Computed values

Task: estimate the GGA-PBEsol result for alpha-Ta₅Si₃ (No. 140).
Answer: bulk modulus 230 GPa

Task: estimate the r²SCAN result for tetragonal Ni1 P1 Rh1 (No. 129).
Answer: bulk modulus 238 GPa

Q: What does r²SCAN+rVV10 give for hexagonal La2O3 (P-3m1)?
A: The bulk modulus is 125 GPa.
When it is measured, the bulk modulus is 102 GPa (powder, high-pressure X-ray diffraction).

Task: estimate the r²SCAN+U result for γ-Ti3O5 (C2/c).
Answer: bulk modulus 191 GPa